crystal  space group  case  functional  remark  result  experiment
triclinic Pd₃Pt₅In₄ intermetallic  #2  -  r2SCAN meta-GGA  -  mass density 14.61 g/cc; nearest-neighbor distance averaged over all atoms 2.769 Å; lattice constant a 4.849 Å; lattice parameter b 6.598 Å; lattice constant c 7.022 Å; Pd–neighbour distance averaged over the 12 closest atoms 2.858 Å  -
cubic In₆Cd₄O₁₂Te  #217  -  r2SCAN meta-GGA  -  formation energy -1.38 eV per atom  -
VS2  P63/mmc  on the lattice of NbS2  rVV10  -  maximum local spin moment 1.013 Bohr magnetons  -
orthorhombic yttrium cobalt ruthenium phosphide Y₂CoRu₃P₄  #21  (001)-plane biaxial strain: -1%  r2SCAN meta-GGA  -  wavenumber of the lowest-lying optical phonon at the Brillouin zone centre (negative if imaginary) 113.6 cm-1  -
BaKAuF6  C2  -  r2SCAN+D3(BJ)  -  calculated band gap 2.02 eV  -
orthorhombic NbZr₃ intermetallic  #25  in the unit cell of HfZr₃  SOGGA  -  average DOS within approximately ±0.2 eV of the Fermi level 1.475 states/eV per atom; average electron speed at the Fermi level 3.135 10⁵ m/s  -
tetragonal VAg intermetallic  #129  -  DFT-LDA  doubtful  average electron speed at the Fermi level 3.484 10⁵ m/s  -
Ag2GeTe2S  Cmc21  at 1 GPa  r2SCAN meta-GGA  without LO-TO splitting  highest-frequency Γ mode without LO–TO splitting 322 cm-1  -
rhombohedral GeSi₇  #146  -  DFT-LDA  -  average DOS within approximately ±0.2 eV of the Fermi level 0.098 states/eV per atom  -
trigonal YLiSeTe  #156  -  DFT (PBEsol)  -  hole effective mass (harmonic mean over directions) 0.343 m₀; Hill shear modulus 11.01 GPa; VRH Young's modulus 30.02 GPa; C11 72.10 GPa; C12 25.01 GPa  -
gamma-MgH₂  #60  initial space group Pca2_1  DFT (PBEsol)  -  average volume per atom 9.8 Å³/atom  MgH2 (P42/mnm): volume = 10.27 Å³/atom (diffraction)
orthorhombic Si₃C₂Ge  #44  -  PBEsol+D3  -  calculated band gap 0.00 eV  -
monoclinic AlAgGeSe₂S₂  #5  -  r2SCAN meta-GGA  -  mass density 4.284 g/cc; nearest-neighbor distance averaged over all atoms 2.328 Å; lattice constant a 8.050 Å; lattice parameter b 10.07 Å; lattice constant c 5.652 Å; β (conventional cell) 133.4 deg  -
2H-SiC  -  under +1.5% shear between [11̄00] and [0001]  r2SCAN meta-GGA  -  nearest-neighbor distance averaged over all atoms 1.879 Å; smallest first-neighbour distance of carbon 1.878 Å; maximum distance from C to its first-shell neighbors 1.897 Å  -
trigonal zinc carbide Zn₂C  #164  -  r2SCAN-L  -  calculated band gap 0.00 eV  -
orthorhombic SnSiO₄  #31  -  DD-RSH-CAM  -  calculated Eg^dir 5.699 eV  -
orthorhombic GeSiO₄  #17  -  r2SCAN+rVV10  -  average volume per atom 14.8 Å³/atom  -
triclinic Ga₂Zn₃CdAg₂S₈  #1  -  mBEEF  doubtful: it includes the strain energy of another functional's geometry  formation energy -0.72 eV per atom  -
orthorhombic Mg₂CdPd₃Zn₂ intermetallic  #71  -  mBEEF  -  average DOS within approximately ±0.4 eV of the Fermi level 0.245 states/eV per atom  -
trigonal HgPbSeTe  #156  -  HSE06 hybrid DFT  -  formation energy -0.28 eV per atom  -
hexagonal Mo₂Se₃Te  #187  -  r2SCAN+D3(BJ)  -  me* 0.69 m₀  -
tetragonal Hf₄RhAg intermetallic  #123  -  DFT (PBEsol)  -  formation energy -0.37 eV per atom  -
Ca2Ag5AuGa4  Immm  -  DFT (PBEsol)  -  average volume per atom 19.0 Å³/atom  -
tetragonal Mo₂Hf₂CN₃  #123  -  DFT (PBEsol)  -  mass density 11.65 g/cc; nearest-neighbor distance averaged over all atoms 2.195 Å; lattice constant a 4.390 Å; lattice constant c 4.460 Å; mean distance d_avg of the 6 nearest atoms from the Mo site 2.207 Å  -